crystal  symmetry  case  method  remark  result  measured
Sr3CdIn6O12Te  R3m  -  r2SCAN  -  density 4.484 g/cm³; mean distance to the nearest neighbour 2.126 Å; lattice constant a 14.39 Å; lattice constant c 8.572 Å; mean distance from Sr to its 3 nearest neighbours 2.386 Å; mean distance from Cd to its 3 nearest neighbours 2.242 Å  -
CuPd2Al4  Cmmm  -  PBEsol  -  elastic Debye temperature 441.9 K  -
Ti2VAl2  Amm2  -  MS-PBEl  -  density of states within about 0.2 eV of the Fermi level 0.825 states/eV per atom  -
AuCuSc2Te4  I-42m  -  HISS  -  mean electron effective mass 0.43 m_e  -
AgTlTe  Pnma  (001) in-plane biaxial strain of +1.6%  PBE0  -  calculated smallest direct gap 1.775 eV  -
RbNiSbF6  P3  -  CHGNet 0.3.0 (machine-learned potential)  -  elastic constant C44 5.92 GPa; Poisson's ratio (Hill average) 0.314; longitudinal speed of sound in a polycrystal 2.674 km/s; transverse speed of sound in a polycrystal 1.394 km/s; elastic Debye temperature 174.4 K  -
Pd3S  Cmcm  -  PBEsol  -  lowest optical phonon at the zone centre (negative if imaginary) 74.87 cm⁻¹  -
AlSb  P42/mnm  -0.5% [110] uniaxial strain  PBEsol  without LO-TO splitting  highest zone-center phonon frequency 329 cm-1  unstrained AlSb (F-43m): highest zone-centre phonon = 319 cm⁻¹ (infrared reststrahlen reflectivity)
Cd3ZnTe3S  Pmm2  -  LDA  -  calculated band gap 0.16 eV  -
Cd3HgZn2TeSe5  Cm  -  HSE06  -  density 5.883 g/cm³; mean distance to the nearest neighbour 2.566 Å; lattice constant a 18.75 Å; lattice constant b 4.293 Å; lattice constant c 8.581 Å; β of the conventional cell 103.3 °  -
Mo3RuN4  P-3m1  -  HSE06  -  density of states within about 0.2 eV of the Fermi level 0.511 states/eV per atom  -
Ge2SiN4  Imma  -  r2SCAN  -  volume 9.3 Å³/atom  -
In3GaP3As  Amm2  -  r2SCAN  without LO-TO splitting  highest zone-center phonon frequency 338 cm-1  -
Li2CuGaF6  C2/m  -  r²SCAN+D4  -  volume 11.2 Å³/atom  -
InGa2B2Bi5  R3m  at the lattice parameters of InGa2B2Sb5  r2SCAN  -  mean distance to the nearest neighbour 2.470 Å; mean distance from the Bi site to its first shell of neighbours 2.497 Å  -
fergusonite LuNbO4  C2/c  -  PBEsol  -  lowest optical phonon at the zone centre (negative if imaginary) 110.5 cm⁻¹  -
SnSi5  I-4m2  +1.5% [001] uniaxial strain  GW (G0W0 from HSE06)  -  calculated band gap 0.94 eV  -
ZnTlAs3O6  R3  -  PBEsol  -  static dielectric constant 13.0  -
Sc3HfCu2  P4/mmm  -  r2SCAN  -  lattice constant a 3.212 Å; lattice constant c 11.07 Å; density 6.406 g/cm³; mean distance to the nearest neighbour 2.866 Å  -
Ba2CoGa  R3m  +1% uniaxial strain along [11-20]  r2SCAN  -  volume 35.6 Å³/atom  -
InGa3P3As  R3m  -  r²SCAN0  -  calculated band gap 2.08 eV  -
Be2Zn3Se4Te  R3m  -  PBEsol+U  -  volume 20.8 Å³/atom  -
In5P2As3  C2  -  r2SCAN  -  hole mass (harmonic mean over directions) 0.083 m_e  -
GaAlAs2  Pmm2  on the lattice of GaAlP2  HSE06  -  calculated band gap 1.82 eV  -